Calculated properties

| formula | symmetry | case | experiment | method | remark | result |
|---|---|---|---|---|---|---|
| K2MnCl5 | Pnma | double counting: following, kelvin: 600 | - | PBEsol+DMFT at 600 K, paramagnetic | - | PM-phase electronic gap within DMFT 0.8 eV; max. long-lived local moment m_z (DMFT, PM phase) 4.1 Bohr magnetons; highest DMFT-calculated instantaneous local moment along the quantization axis 4.17 Bohr magnetons |
| MAX-phase Cr2GaN | - | - | - | r2SCAN+rVV10 | - | ΔE_f -0.50 eV atom⁻¹ |
| GeAs | R3m | - | - | optB86b-vdW | - | magnetization M 0.00 μB/atom |
| Si3H(NH2)NCl7 | No. 1 | - | - | HSE06 | - | calculated bandgap energy 6.10 eV |
| MgH(BH4) | No. 24 | - | - | G0W0 with the Bethe-Salpeter equation (from r2SCAN) | - | lowest zero-momentum exciton energy E_X (G0W0/BSE) 5.96 eV; calculated exciton binding energy included in the optical gap 1.80 eV |
| cubic MgNbF6 | - | - | - | r2SCAN | - | largest site-resolved magnetic moment 0.48 Bohr magnetons; magnetisation μ_0M 0.00 T; energy advantage of parallel spin alignment over the best alternative arrangement -1 meV per magnetic atom |
| lead hafnate (PbHfO3) | No. 74 | - | PbHfO3 (perovskite, Pbam): band gap = 3.4 eV (optical measurement) | HSE06 | - | calculated bandgap energy 3.19 eV |
| TlClO3 | R3m | - | - | HSE06 | - | calculated bandgap energy 5.47 eV |
| Zr2Ni2GaSb | No. 115 | - | - | PBE | - | magnetization M 0.00 μB/atom |
| RbInSn2Te6 | No. 1 | - | - | r2SCAN+rVV10 | - | ΔE_f -0.45 eV atom⁻¹ |
| CsCrF3 | Cc | - | - | r2SCAN+rVV10 | - | largest site-resolved magnetic moment 3.05 Bohr magnetons; magnetisation μ_0M 0.00 T; energy advantage of parallel spin alignment over the best alternative arrangement -19 meV per magnetic atom |
| octalithium silicate (Li8SiO6) | No. 185 | - | - | r2SCAN | - | magnetization M 0.00 μB/atom |
| Fe2SbF3 | No. 5 | - | - | r2SCAN+U | - | ΔE_f -1.61 eV atom⁻¹ |
| ScCrHfO5 | Cmc21 | - | - | PBE | - | crystallographic density D_x 5.74 g/cm³; energy above the convex hull of competing phases 71 meV atom⁻¹; cohesive energy 6.74 eV atom⁻¹ |
| BaBe3O4 | No. 190 | - | - | HSE06 | - | calculated direct band gap 5.96 eV |
| NaPbNbTcO6 | No. 8 | - | - | HSE06 | - | calculated bandgap energy 1.56 eV |
| BaCrRuH6 | No. 131 | - | - | r2SCAN | - | largest site-resolved magnetic moment 2.79 Bohr magnetons; magnetisation μ_0M 0.00 T; energy advantage of parallel spin alignment over the best alternative arrangement -12.6 meV per magnetic atom |
| Ba3Ni2FeO8 | No. 11 | - | - | r2SCAN+U | the magnetic order is undecided | largest site-resolved magnetic moment 3.24 Bohr magnetons; magnetisation μ_0M 0.12 T; magnitude of the spin polarisation of the Fermi-level density of states 100 %; energy advantage of parallel spin alignment over the best alternative arrangement -41 meV per magnetic atom |
| Zr3InB | Pm-3m | - | - | r2SCAN | - | ΔE_f -0.51 eV atom⁻¹ |
| Co2SeS3 | P21 | - | - | r2SCAN | - | largest site-resolved magnetic moment 1.16 Bohr magnetons; magnetisation μ_0M 0.26 T; magnitude of the spin polarisation of the Fermi-level density of states 100 %; energy advantage of parallel spin alignment over the best alternative arrangement 44 meV per magnetic atom |
| Fe4Co11Cu | No. 215 | - | - | r2SCAN | - | ΔE_f -0.04 eV atom⁻¹ |
| TlInSe2 | P63/mmc | - | TlInSe2 (I4/mcm): band gap = 1.22 eV (single crystal, 300 K, indirect) | HSE06 | - | calculated bandgap energy 0.33 eV |
| YHfFe4 | No. 216 | - | - | PBE | - | ΔE_f -0.18 eV atom⁻¹ |
| Cs3MnS4 | P-421c | - | - | PBE | - | magnetization M 0.00 μB/atom |
| Ba2RhNbO6 | No. 225 | - | - | r2SCAN | - | crystallographic density D_x 7.08 g/cm³; cohesive energy 5.97 eV atom⁻¹ |
| Rb2TlLuF6 | P21 | - | - | HSE06 | - | calculated direct band gap 6.45 eV; crystallographic density D_x 5.05 g/cm³ |
| Rb2MgF4 | Fddd | - | - | r2SCAN | - | calculated direct band gap 6.60 eV |
| Na2PuF6 | No. 147 | - | - | r2SCAN | - | crystallographic density D_x 5.93 g/cm³; energy above the convex hull of competing phases -45 meV atom⁻¹; cohesive energy 4.74 eV atom⁻¹ |
| Zr2As | C2/m | - | - | r2SCAN | - | ΔE_f -0.93 eV atom⁻¹ |
| Co5Se4 | No. 99 | - | - | r2SCAN | - | ΔE_f -0.14 eV atom⁻¹ |
| LiVPO4 | No. 63 | - | - | PBE+U | - | magnetization M 0.00 μB/atom |
| LiTlS2 | No. 122 | - | - | an optimally tuned hybrid (PBE-based) | - | tuned amount of Fock exchange in the short range 26.9 %; mean-square spread of the Wannier orbital chosen for optimal tuning 2.01 Å² |